Q: What does hybrid DFT (HSE06) give for ordered Ga₀.₇₅Al₀.₂₅N (I-42m)?
A: The volume per atom is 11.1 Å³ per atom.

Q: What does DFT (r2SCAN) give for palladium aluminum oxide (Pd₂Al₃O₇) (C2/m)?
A: The volume per atom is 10.2 Å³ per atom.

Q: What does r2SCAN+rVV10 give for nickel gallium arsenide (Ni₂GaAs) (Pmn2₁)?
A: The volume per atom is 13.2 Å³ per atom.

Q: What does r2SCAN+rVV10 give for scandium niobium oxide (ScNbO₃) (Pca2₁)?
A: The volume per atom is 11.4 Å³ per atom.

Q: What does DFT (r2SCAN) give for Gd₅Si₃B (P6₃/mcm)?
A: The volume per atom is 23.1 Å³ per atom.

Q: What does DFT (r2SCAN) give for the La-Fe-Sn compound La₂Fe₃Sn₅ (Pmmm)?
A: The volume per atom is 23.7 Å³ per atom.

Q: What does DFT (r2SCAN) give for Co3C2 (P-3m1)?
A: The volume per atom is 11.7 Å³ per atom.

Q: What does DFT (r2SCAN) give for InMoO (P-3)?
A: The volume per atom is 16.7 Å³ per atom.

Q: What does r2SCAN+rVV10 give for Bi2CrS4 (P21/m)?
A: The volume per atom is 23.1 Å³ per atom.

Task: estimate the DFT (r2SCAN) result for gallium carbide (Ga₅C) (C2/m).
Answer: volume per atom 17.7 Å³ per atom

Task: estimate the DFT (r2SCAN) result for chromium boride (Cr₈B) (P6₃mc).
Answer: volume per atom 12.1 Å³ per atom

Q: What does r2SCAN+rVV10 give for CuPI5 (P-1)?
A: The volume per atom is 36.4 Å³ per atom.

Measurements on TbMnSi (P4/nmm) find a volume of 19.09 Å³/atom (diffraction).
Task: estimate the DFT (r2SCAN) result for terbium manganese silicide (TbMnSi) (P4/nmm).
Answer: volume per atom 19.4 Å³ per atom

Q: What does DFT (r2SCAN) give for BeB₂O₄ (Cmc2₁)?
A: The volume per atom is 6.9 Å³ per atom.

Task: estimate the DFT (r2SCAN) result for GaSiO₂(BO₃) (C2/c).
Answer: volume per atom 13.8 Å³ per atom

Q: What does DFT (r2SCAN) give for titanium tungsten nitride (TiWN₂) (Imm2)?
A: The volume per atom is 9.8 Å³ per atom.